When Sn2Ge2Se3Te in Pm (+3% uniaxial strain along [010]) is calculated with r2SCAN+rVV10, the volume is 27.1 Å³ per atom. We ran LDA on GeSiC in P3m1 (at 6 GPa) and found that its volume is 12.9 Å³ per atom. When RuFeO3 in Amm2 is calculated with SevenNet-0 (machine-learned potential) (remark: not the ground state; doubtful: it relaxed to a cell whose proportions differ from the given one's by over 8%), the volume is 12.8 Å³ per atom. When NbCrC2 in P4/mmm is calculated with HSE, the volume is 10.3 Å³ per atom. When Pd2Ge in P4/nmm is calculated with GGA-PBEsol, the volume is 15.1 Å³ per atom. We ran r²SCAN on Ca2MgS3 in P-3m1 and found that its volume is 21.2 Å³ per atom. We ran r2SCAN+D3(BJ) on SrSb2Sc2O7 in R32 and found that its volume is 18.1 Å³ per atom. When SnPbSeTe in Pmn21 is calculated with r2SCAN+rVV10, the volume is 30.8 Å³ per atom. We ran BEEF-vdW on HfTaCu in P4/mmm and found that its volume is 17.7 Å³ per atom. We ran r²SCAN on zinc blende AlN (at 6 GPa) and found that its volume is 10.1 Å³ per atom. Measurements on AlN (P63mc) at ambient pressure find a volume of 10.43 Å³/atom (diffraction). We ran LDA on chalcopyrite CuAlSe2 in I-42d and found that its volume is 20.6 Å³ per atom. As measured, it has a volume of 21.54 Å³/atom (diffraction). We ran GGA-PBEsol on Ga6PAs4Sb in P3m1 and found that its volume is 23.2 Å³ per atom.